1. Al2SnTe4 in C2/c: r²SCAN density 4.89 g/cm³, energy above competing phases 34 meV/atom, cohesive energy 3.23 eV/atom
2. monoclinic Cu3Au2O6 (copper gold oxide) in C2: HSE calculated least direct gap 1.79 eV
3. K2NiF6 in Fm-3m: r2SCAN+U net moment 0.00 μB per atom
4. rhombohedral LuYCl6 (lutetium yttrium chloride) in R3: r2SCAN+rVV10 density 3.41 g/cm³, energy above competing phases 10 meV/atom, cohesive energy 4.75 eV/atom
5. RbCoF4 in P4/mmm: r²SCAN largest atomic moment 3.01 μB, magnetisation 0.00 T, lead of parallel spins over the best other order -175 meV per magnetic atom
6. hexagonal Cs2CuH3 (cesium copper hydride) in P63/mmc: HSEsol calculated band gap 2.74 eV
7. triclinic rubidium niobate (RbNbO3) in P-1: GGA-PBE volume 18.2 Å³ per atom [lab value: volume = 17.27 Å³/atom (diffraction)]
8. PBrCl4 in P-43m: r2SCAN+D4 density 2.16 g/cm³, energy above competing phases 23 meV/atom
9. orthorhombic sodium ferrate (Na2FeO4) in Cmcm: r²SCAN volume 13.4 Å³ per atom
10. monoclinic Ca1 Ir1 O5 Si1 in C2/c: r²SCAN net moment 0.00 μB per atom
11. β-copper(I) tetraiodomercurate(II): r2SCAN+rVV10 volume 32.1 Å³ per atom [lab value: volume = 32.45 Å³/atom (diffraction)]
12. beta-NaFeO2-type lithium gallium selenide: r2SCAN+rVV10 energy of formation -1.04 eV per atom